DFT results

Ga1 O3 Y1 (space group R$\bar{3}$) (ordered R$\bar{3}$ structure with 43% unlike-atom pairs) was studied in r²SCAN (remark: doubtful), where its reciprocal of the direction-averaged inverse hole effective mass equals 4.653 m_e.
trigonal Te (+2.4% strain applied along the [1$\bar{1}$00] axis) was studied in GGA-PBE (remark: without LO-TO splitting), where its top zone-centre optical mode equals 132 cm-1. As measured, unstrained Te (P3221) has a highest zone-centre phonon of 141 cm⁻¹ (Raman at room temperature).
Within HSE, a 2D sheet of MnCdCl4 (on the lattice of MgCdCl4) is found to have a calculated electronic band gap of 4.65 eV.
A free-standing 2D crystal of Mn1 O3 P1 was studied in HSE (remark: not the ground state), where its calculated electronic band gap equals 4.42 eV.
Bi2 Ga1 Tl1 (space group P4/mmm) was studied in GGA-PBE, where its V/N equals 29.6 Å3/atom.
Within GGA-PBEsol, face-centered cubic Sb is found to have a V/N of 26.0 Å3/atom. In experiments on it, the volume is 24.49 Å³/atom (diffraction).
C3 Nb1 Ta5 (space group Cm) was studied in PET-MAD-S 1.6 (machine-learned potential) (remark: without LO-TO splitting), where its top zone-centre optical mode equals 645 cm-1.
γ-VH$_2$ was studied in PET-OMat-S (machine-learned potential), where its G$_{VRH}$ equals 75.41 GPa, its isotropic Young's modulus in the Voigt–Reuss–Hill (VRH) scheme equals 197.4 GPa, its elastic stiffness c11 equals 261.8 GPa, its elastic stiffness c12 equals 127.0 GPa, its elastic stiffness c44 equals 81.27 GPa and its isotropic Poisson ratio (VRH) equals 0.309.